Si9 Sn1 in Imm2 by PET-OMat-S (machine-learned potential) (remark: without LO-TO splitting) => maximum zone-center phonon frequency (no LO-TO splitting) 493 cm-1
La1 O6 Sc2 Y1 in R32 by PBE => theoretical Eg (direct) 3.941 eV
Au2SnPSb in Amm2 by r²SCAN (remark: doubtful: it includes the strain energy of another functional's geometry) => E_form 0.1 eV/atom
omega-phase Ti by PBEsol => longitudinal wave speed cL in a polycrystal 6.543 km/s, S-wave velocity of the polycrystalline material 3.649 km/s, Debye temperature from elastic constants 475.4 K [lab value: Ti (P63/mmc): transverse speed of sound = 3182 m/s, or 3.182 km/s (293 K), Debye temperature = 420 K (low-temperature value); Ti (hcp, P63/mmc): longitudinal speed of sound = 6.067 km/s (polycrystal, textured rolled and annealed plate)]
Hf4 Si5 Ti4 in Cmmm, under biaxial strain of +3% in the (001) plane, other dimensions fixed by PBE (remark: doubtful) => ΔE vs. the undeformed cell 24.14 meV atom⁻¹
C2 N3 Ti5 in C2/m by PBEsol => E_form -1.5 eV/atom
Ni3 Ti1 in Pm-3m, at the lattice parameters of FeNi3 by EAM (force field) (remark: without LO-TO splitting) => maximum zone-center phonon frequency (no LO-TO splitting) 401 cm-1
Al2 Ga1 Pt2 in P3m1 by MACE-MPA-0 (machine-learned potential) => elastic modulus C44 62.53 GPa
Hf1 S1 Se1 in C2/m by PBE+D3(BJ) => hole eff. mass (directional harmonic avg.) 0.277 m_0
Al1 O6 Sr2 Ta1 in P4/mmm by GLLB-SC => theoretical Eg (direct) 3.440 eV
rhombohedral BaTiO3 in R3m, +2% [0001] uniaxial strain by HSE06 => theoretical band gap Eg 4.1 eV [lab value: unstrained BaTiO3 (perovskite, P4mm): band gap = 3.3 eV (approximate)]
In2 Se4 Zn1 in I-4 by r²SCAN => E_form -0.8 eV/atom
Mo1 Re1 S2 Se2 in P-6m2, -0.5% [1-100] uniaxial strain by PBE+D3(BJ) => D(E) averaged from about 0.2 eV below to about 0.2 eV above EF 0.377 states/eV per atom, ΔE vs. the undeformed cell 0.249 meV atom⁻¹, σ (uniaxial, tension positive) -0.855 GPa
NaLiY2S4 in Cm by PBEsol => hole eff. mass (directional harmonic avg.) 0.495 m_0
Ge1 O2 in I4_1/amd, at the lattice parameters of TiO2 by GW (G0W0 from PBE) => theoretical band gap Eg 3.3 eV [lab value: unstrained Ge1 O2 (rutile, P42/mnm): band gap = 4.68 eV]
Co1 Ni1 Ru2 Si8 in P2/m by PET-OMat-S (machine-learned potential) => G_VRH 34.17 GPa, E_Hill 95.57 GPa, Poisson's ratio (Voigt–Reuss–Hill average) 0.398, longitudinal wave speed cL in a polycrystal 6.172 km/s, S-wave velocity of the polycrystalline material 2.536 km/s, Debye temperature from elastic constants 353.1 K
BaAl2SnO6 in R32, at 7.5 GPa by PBEsol => mean atomic volume 11 Å³ per atom
MnNi2SnS6 in Cm, +3% biaxial strain in the (001) plane, other dimensions held by rev-vdW-DF2 => average nearest-neighbor distance 2.238 Å, shortest bond length from S to its first coordination sphere 2.079 Å, longest S–neighbour distance in the first coordination sphere 2.613 Å
Ba2 Hf1 O6 Pb1 in P4/mmm, +2% (001) biaxial strain by PBE => mean atomic volume 16 Å³ per atom
Fe1 Pt3 in P4/mmm, under biaxial strain of +2.25% in the (001) plane, other dimensions fixed by PBEsol => total magnetic moment per atom 0.0 μB per atom [lab value: unstrained Fe1 Pt3 (disordered fcc, Fm-3m): saturation moment per atom = 1 μB (disordered by cold working, low temperature)]
Hf1 Te4 W1 in P3m1, pressure: 4 GPa by rev-vdW-DF2 => mean atomic volume 25 Å³ per atom
K1 Sb2 in Fd-3m by WC => mean atomic volume 31 Å³ per atom
Ba1 F8 Sr3 in Pm-3m by PBE0@PBE => theoretical Eg (direct) 9.525 eV
NaNbO3 in R3c, +0.75% uniaxial strain along [0001] by PBE => average lateral strain -0.171 %
Al1 In1 Sb2 in P-4m2 by revPBE => theoretical band gap Eg 0.6 eV
Cd2 Hg2 Te5 Zn1 in R3m by LDA (remark: doubtful: the gap is so narrow that the bands may be crossed or inverted) => theoretical band gap Eg 0.1 eV
Al3 C5 Ta3 in P6_3/mmc, pressure: 20 GPa by MACE-MPA-0 (machine-learned potential) => mean atomic volume 11 Å³ per atom
Cl8 Hf1 Zr1 in P2, +3% (001) biaxial strain by PBE+D3(BJ) (remark: doubtful) => electron band mass 6.36 m_0
SiO2 in P6222, -2% uniaxial strain along [11-20] by PBE0@PBE => theoretical Eg (direct) 8.293 eV [lab value: unstrained SiO2 (P42/mnm): optical gap = 8.75 eV (single crystal, 290 K, optical absorption threshold)]
V2 W3 in C2/m, +3.6% [001] uniaxial strain by PET-MAD-S 1.6 (machine-learned potential) => ΔE vs. the undeformed cell 14.94 meV atom⁻¹, σ (uniaxial, tension positive) 8.613 GPa
Pt3 Si4 Ti1 in Pm, pressure: 6 GPa by PBE => D(E) averaged from about 0.2 eV below to about 0.2 eV above EF 0.564 states/eV per atom
stannite-type Cu2CdSnSe4, -2.4% (001) biaxial strain by PBEsol => mean atomic volume 24 Å³ per atom [lab value: unstrained Cu2CdSnSe4 (I-42m): volume = 24.26 Å³/atom (diffraction)]